DFT results

EAM (force field) gives tetragonal Fe<sub>5</sub>Co<sub>6</sub>Pt<sub>2</sub>Ni (P4mm) an atomic volume of 11.5 Å³ per atom. When Pd (Fm-3m) at ambient pressure is measured, the volume is 14.71 Å³/atom (diffraction). PET-OMat-S (machine-learned potential) predicts that fcc Pd (at 3 GPa) has an atomic volume of 15.1 Å³ per atom. MACE-MPA-0 (machine-learned potential) predicts that monoclinic Ti<sub>3</sub>NiSi<sub>4</sub> (Pm) (+0.5% uniaxial strain along [010]) has an atomic volume of 14.0 Å³ per atom. When CuAl (C2/m) is measured, the volume is 14.03 Å³/atom (diffraction). SevenNet-0 (machine-learned potential) gives rhombohedral CuAl (R-3m) an atomic volume of 13.7 Å³ per atom. DFT (PBEsol) predicts that cubic ordered AlAs<sub>0.25</sub>P<sub>0.75</sub> (P-43m) has an atomic volume of 21.0 Å³ per atom. DFT (PBEsol) gives orthorhombic NbHf<sub>3</sub>O<sub>8</sub> (C222) (+0.8% uniaxial strain along [100]) an atomic volume of 13.6 Å³ per atom. When Sb2O3 (Fd-3m) is measured, the volume is 17.10 Å³/atom (diffraction). DFT (r2SCAN) gives tetragonal Sb<sub>2</sub>O<sub>3</sub> (P4<sub>2</sub>/mcm) an atomic volume of 14.6 Å³ per atom. DFT (PBEsol) predicts that RuSi (F-43m) has an atomic volume of 18.5 Å³ per atom. MACE-MPA-0 (machine-learned potential) predicts that tetragonal Ag<sub>4</sub>TiS<sub>4</sub> (I-42m) has an atomic volume of 22.7 Å³ per atom. PET-OMat-S (machine-learned potential) predicts that tetragonal CrMnP (P4/nmm) has an atomic volume of 11.8 Å³ per atom. When SnO (P4/nmm) is measured, the volume is 18.13 Å³/atom (296 K, diffraction). optB88-vdW predicts that romarchite (SnO) has an atomic volume of 19.1 Å³ per atom. PET-OMAD-S (machine-learned potential) gives cubic ordered AlSb<sub>0.75</sub>P<sub>0.25</sub> (P-43m) an atomic volume of 26.7 Å³ per atom. DFT (PBEsol) gives ScAl7N8 (Cm) an atomic volume of 10.9 Å³ per atom. Experimentally, SrRuO3 (Pnma) at ambient pressure has a volume of 12.08 Å³/atom (diffraction). DFT (PBEsol) gives cubic SrRuO3 (Pm-3m) (at 2.5 GPa) an atomic volume of 11.8 Å³ per atom. Experiment gives unstrained HfSiO4 (I41/amd) a volume of 10.73 Å³/atom (diffraction). SevenNet-0 (machine-learned potential) predicts that orthorhombic HfSiO<sub>4</sub> (Ima2) (-1% uniaxial strain along [100]) has an atomic volume of 25.4 Å³ per atom. DFT (r2SCAN) predicts that Al3InN4 (Amm2) (Ima2 order) has an atomic volume of 11.6 Å³ per atom.